First-principles data

According to DFT (LDA), a two-dimensional structure of rhombohedral Bi2 Mn1 Se2 Te2 (No. 166) (thickness 1 layer) has an E_vac − E_CBM of 4.06 eV. According to TPSS, the (11-20) face of trigonal Al1 Ga1 P2 (No. 156) (5.8 Å thick film) has an E_vac − E_CBM of 4.54 eV. According to DFT (PBEsol), the (11-20) face of rhombohedral Cs2 F1 I1 (No. 166) (7.2 Å thick film) has an E_vac − E_CBM of 0.86 eV. At the DFT (LDA) level, the (110) face of zinc-blende ZnS (No. 216) (15.4 Å thick film) shows an E_vac − E_CBM of 4.09 eV. As measured, it has an electron affinity of 3.8 eV ((110) face, photoemission ionisation energy minus band gap). At the PBE0@PBE level, a two-dimensional structure of Al6 S1 Se5 shows an E_vac − E_CBM of 3.36 eV. At the DFT (LDA) level, the (11-20) face of trigonal Cd1 Hg1 S1 Se1 (No. 156) (6.3 Å thick film) shows an E_vac − E_CBM of 4.52 eV. At the RPBE level, a two-dimensional structure of S4 Sn1 Zr1 shows an E_vac − E_CBM of 6.15 eV. At the PBE+D3 level, the (100) face of rutile GeO2 (No. 136) (11.1 Å thick film) shows an E_vac − E_CBM of 6.35 eV. At the hybrid DFT (HSE06) level, the (11-20) face of rhombohedral Al5 As4 Sb1 (No. 160) (8.2 Å thick film) shows an E_vac − E_CBM of 4.05 eV. According to r2SCAN+D3(BJ), a two-dimensional structure of monoclinic Mo1 S2 Te2 W1 (No. 8) (2L) has an E_vac − E_CBM of 3.89 eV. At the HSE06@PBE level, a sheet of brucite MgH2O2 (P-3m1) (1 layer) shows an E_vac − E_CBM of 0.98 eV. According to DFT (r2SCAN), the (110) face of Ga1 P1 (9.7 Å thick film) has an E_vac − E_CBM of 4.31 eV. As measured, the (110) surface of Ga1 P1 (F-43m) has an electron affinity of 3.45 eV (single crystal, (110) face, cleaved surface, approximate preliminary value, photoemission). According to hybrid DFT (HSE06), neutral Se_S (site 3 of 3) in a sheet of Pt4 S7 Se1 (36-site supercell) (remark: doubtful) has an E_vac − E_CBM of 4.45 eV. At the MS2 level, the (11-20) face of WZ AlAs (8.1 Å thick film) shows an E_vac − E_CBM of 3.78 eV. Experiment gives AlAs (F-43m) an electron affinity of 3.5 eV (approximate value). According to HSE06@PBE, the (111) face of cubic K2 S1 (No. 225) (12.7 Å thick film) has an E_vac − E_CBM of 1.00 eV. According to DFT (PBE), the (11-20) face of rhombohedral Al1 Ga1 Sb2 (No. 160) (8.6 Å thick film) has an E_vac − E_CBM of 3.87 eV. At the DFT (PBE) level, a two-dimensional structure of B3 N2 P1 shows an E_vac − E_CBM of 2.67 eV. According to HSEsol, neutral S_Se in a sheet of S1 Se1 W1 (36-site supercell) (remark: doubtful) has an E_vac − E_CBM of 3.83 eV. At the HSE06@PBE level, the (100) face of monoclinic Au1 I3 Rb1 (No. 12) (5.9 Å thick film) shows an E_vac − E_CBM of 4.19 eV. At the DFT (PBEsol) level, a two-dimensional structure of α-SnO (No. 129) (thickness 1 layer) shows an E_vac − E_CBM of 2.51 eV. In the lab, SnO (P4/nmm) shows an electron affinity of 3.8 eV (printed film about 4 nm thick, UPS). According to vdW-DF-C09, the (001) face of monoclinic Ge1 O4 Si1 (No. 13) (4.7 Å thick film) has an E_vac − E_CBM of 4.33 eV. According to DFT (PBEsol), the (0001) face of 4H-Ge (No. 194) (6.7 Å thick hydrogen-passivated film) has an E_vac − E_CBM of 3.82 eV. According to PBE+D3(BJ), the (001) face of cubic F6 Na1 P1 (No. 225) (11.7 Å thick film) has an E_vac − E_CBM of 2.21 eV. According to revPBE+D3(BJ), a two-dimensional structure of monoclinic S1 Se1 Sn1 (No. 11) (2L) has an E_vac − E_CBM of 5.12 eV. At the DFT (PBEsol) level, the (001) surface of SnS2 (Fd-3m) (5.2 Å film) shows an E_vac − E_CBM of 4.63 eV. Measurements on SnS2 (2H polytype, hexagonal layered, P-3m1) find an electron affinity of 4.16 eV (single crystal, (001) face, 300 K, IPES and XPS secondary electron cut-off). According to MS2, the (100) face of orthorhombic Hf1 O4 Sn1 (No. 65) (6.8 Å thick film) has an E_vac − E_CBM of 5.76 eV. At the PW91 level, the (010) face of monoclinic Hf1 O4 V1 (No. 7) (9.9 Å thick film) shows an E_vac − E_CBM of 4.42 eV. At the DFT (PBEsol) level, the (110) face of tetragonal Mg4 O5 Zn1 (No. 139) (8.5 Å thick film) shows an E_vac − E_CBM of 2.29 eV. At the HSE06@PBE level, the (001) face of anatase HfO2 (7.8 Å thick film) shows an E_vac − E_CBM of 1.63 eV. In the lab, HfO2 (phase not stated) shows an electron affinity of 2.5 eV. At the r2SCAN+rVV10 level, a two-dimensional structure of rhombohedral In2 S1 Se1 (No. 160) (4L) (remark: doubtful) shows an E_vac − E_CBM of 4.94 eV. According to DFT (PBE), the (010) face of monoclinic Cd1 Hg1 S4 Zn2 (No. 8) (5.9 Å thick film) has an E_vac − E_CBM of 3.48 eV. According to DFT (LDA), a two-dimensional structure of hexagonal Ga2 S1 Se1 (No. 186) (2L) (remark: doubtful) has an E_vac − E_CBM of 4.05 eV.